DFT (LDA) predicts that ordered Mg₀.₅Zn₀.₅Cl₂ (space group C2/m) has a calculated band gap of 4.61 eV.

DFT-PBE gives the (110) surface of LaAlGe (space group I41md) (4.5 Å film) a calculated band gap of 0.00 eV. Experiment gives bulk LaAlGe (I41md) a band gap of 0 eV (a metal, no gap).

PBE+D3(BJ) predicts that HfSe2 (space group P63/mmc) has a calculated band gap of 0.00 eV. In the lab, HfSe2 (phase not stated) shows a band gap of 1.13 eV (single crystal, 298 K, indirect, E perpendicular to c, optical transmission).

PBE+D3(BJ) gives ordered Ti₀.₇₅Zr₀.₂₅S₂ (space group P2/m) a calculated band gap of 0.00 eV.

HSE03 predicts that the (001) InAs surface (space group Pa-3) (t_film = 3.8 Å) has a calculated band gap of 2.19 eV. Measurements on bulk InAs (F-43m) find a band gap of 0.35 eV (bulk).

DFT-PBE predicts that a nanosheet of ordered MoS₁.₅Se₀.₅ (space group Cm) (1L) has a calculated band gap of 1.65 eV. In experiments on MoS1.5Se0.5 (alloy, P63/mmc), the optical gap is 1.79 eV (1 layer, photoluminescence).

WC gives a (101) surface slab of FeNi (roughly 8 Å in thickness, outermost Fe sites occupied by Ru) a calculated band gap of 0.00 eV.

DFT-HSE06 predicts that In₂Sc₄AlYN₈ (space group C2/m) has a calculated band gap of 2.30 eV.

PBE+D3 predicts that a nanosheet of γ-ZnCl₂ (1L) has a calculated band gap of 4.32 eV.

PW91 gives a (010) surface slab of ordered Ta₀.₅Nb₀.₅ (thickness ≈ 14 Å, indexed as {110} in the underlying cubic cell, Ti substituted for the outermost Nb) a calculated band gap of 0.00 eV.

HSE06@PBE gives Be2ZnCdO4 (space group Pm) a calculated band gap of 3.05 eV.

HSE06+D3(BJ)-ATM gives the (100) ordered GaP₀.₄As₀.₄Sb₀.₂ surface (space group Imm2) (t_film = 8.0 Å) a calculated band gap of 1.26 eV.

DFT-HSE06 predicts that the (10-10) 4H-SiC surface (H-terminated 8.0 Å slab) has a calculated band gap of 3.78 eV. Measurements on bulk SiC (4H, P63mc) find a band gap of 3.2 eV (scanning tunnelling spectroscopy).

DFT-PBE gives the (11-20) SnPb₄Se₅ surface (space group R-3m) (t_film = 4.4 Å) a calculated band gap of 1.38 eV.

DFT (LDA) predicts that the (11-20) CuPt-ordered GaP₀.₅As₀.₅ surface (t_film = 8.0 Å) has a calculated band gap of 1.14 eV. As measured, bulk GaP0.5As0.5 (alloy, F-43m) has a band gap of 2.0 eV (300 K).

HSE06@PBE predicts that the (010) GaAl₂P₂As surface (space group Imm2) (t_film = 11.7 Å) has a calculated band gap of 1.69 eV.

DFT-PBE gives the (110) surface of TaMo2SbN2 (space group P4mm) (8.7 Å film) a calculated band gap of 0.00 eV.

DFT-HSE06 gives Tl₃AsSeS₂ (space group Cm) a calculated band gap of 1.74 eV.

DFT-PBEsol gives ordered CsAuI₁.₅Br₁.₅ (space group Fmm2) (remark: doubtful: the gap is so narrow that the bands may be crossed or inverted) a calculated band gap of 0.13 eV.

DFT-HSE06 gives C (space group Fd-3m) a calculated band gap of 5.83 eV. In the lab, it shows a band gap of 5.4 eV (diamond, 0 K).

HSE06@PBE gives the (010) Ca₂BaF₆ surface (space group Immm) (t_film = 11.7 Å) a calculated band gap of 7.30 eV.

B3LYP predicts that the (001) surface of wulfenite (MoPbO₄) (t_film = 12.0 Å) has a calculated band gap of 4.16 eV.

DFT-PBE gives the (001) surface of diamond-cubic Ge (space group Fd-3m) (7.1 Å film, hydrogen-capped) a calculated band gap of 1.49 eV.

DFT-PBEsol predicts that the (010) ordered Ge₀.₅Si₀.₅O₂ surface (space group Cmmm) (t_film = 12.3 Å) has a calculated band gap of 2.33 eV.